Calculated properties

[HSE06] Mg2AgF5 in Cmcm, No. 63: calculated E_gap = 4.28 eV
[PBEsol] AlTi2Si3 in Amm2, No. 38: calculated E_gap = 0.00 eV
[G0W0 with spin-orbit coupling] ZrThBa2O6 in C2/m, No. 12: calculated E_gap = 5.72 eV
[HSE06] Mg2CaH6 in P4/mmm, No. 123: calculated E_gap = 3.42 eV
[HSEsol] Cd2Nb2O7 in Fd-3m: calculated E_gap = 3.55 eV
[r2SCAN] AlInCu2Se2S2 in C2, No. 5: calculated E_gap = 0.93 eV
[HSE06] SnGa4Sb2Se in I-42m, No. 121: calculated E_gap = 0.58 eV
[HSE06] cubic double perovskite TaScBa2O6: calculated E_gap = 4.68 eV; vs expt.: band gap 4.66 eV (powder, diffuse reflectance)
[DD-RSH-CAM with spin-orbit coupling] Zn2TeS in R3m, No. 160: calculated E_gap = 1.37 eV; vs expt.: ZnS0.5Te0.5 (alloy): band gap 2.36 eV
[DD-RSH-CAM with spin-orbit coupling] ZrGeO4 in I41/a, No. 88: calculated E_gap = 6.92 eV
[HSE06] In3ZnAsSe4 in P1, No. 1: calculated E_gap = 1.67 eV
[HSE06] AlRbO2 in Fd-3m, No. 227: calculated E_gap = 5.14 eV
[HSE06] LiSbO3 in R3c: calculated E_gap = 3.78 eV
[HSE06] In4HgTe3 in P2/c, No. 13: calculated E_gap = 0.00 eV
[r2SCAN] InNi2Sc4Si4 in C2/m, No. 12: calculated E_gap = 0.00 eV
[HSE06] PbSb2Te4 in R-3m, No. 166: calculated E_gap = 0.61 eV